Simulation summary

Within r2SCAN+rVV10, tetragonal BaAg2SiTe4 [I-42m, tetragonal] is found to have a theoretical density of 5.88 g/cm^3, a decomposition energy ΔEd (compound minus competing phases) of 16 meV per atom and a cohesion energy of 3.54 eV atom⁻¹.

Measurements on CuScS2 (P3m1) find a smallest direct gap of 2.3 eV (optical absorption). CuScS2 [P3m1] was studied in HSE06, where its calculated minimum vertical gap between the valence and conduction bands equals 2.67 eV.

Experiment gives Y3Al5O12 (Ia-3d) a shear modulus of 113 GPa and a Young's modulus of 283.6 GPa (ceramic). Within r2SCAN, yttrium aluminum garnet (YAG) is found to have a G-modulus of 113 GPa and an E-modulus of 283 GPa.

the rhombohedral Y3RuO6 (21-34) surface [R-3, rhombohedral] was studied in r2SCAN, where its surface energy equals 1.36 J/m2.

the alpha2-trititanium aluminide (0001) surface was studied in r2SCAN, where its surface energy equals 2.18 J/m2.

tetragonal YCo2Ge2 [I4/mmm, tetragonal] was studied in r2SCAN, where its theoretical density equals 7.40 g/cm^3, its decomposition energy ΔEd (compound minus competing phases) equals -67 meV per atom, its cohesion energy equals 4.82 eV atom⁻¹ and its density of states at the Fermi level equals 0.49 per eV per atom.

Sb2TeI [R-3m] was studied in r2SCAN+rVV10, where its V/N equals 35.9 Å^3/atom.

Within r2SCAN+rVV10, orthorhombic Cs2LiSb [Cmcm, orthorhombic] is found to have a G-modulus of 5 GPa and an E-modulus of 14 GPa.

Within r2SCAN+rVV10, orthorhombic CaNi2Al [Pmma, orthorhombic] is found to have a theoretical density of 4.63 g/cm^3, a decomposition energy ΔEd (compound minus competing phases) of 108 meV per atom, a cohesion energy of 4.22 eV atom⁻¹ and a density of states at the Fermi level of 0.67 per eV per atom.

Ag6SbF12 [R-3] was studied in r2SCAN, where its V/N equals 15.8 Å^3/atom.

Within r2SCAN, tetragonal Ti3Ge [I-4, tetragonal] is found to have a B0 of 127 GPa.

Within HSE06, half-Heusler LiMgP [F-43m, cubic] is found to have a calculated minimum vertical gap between the valence and conduction bands of 3.32 eV.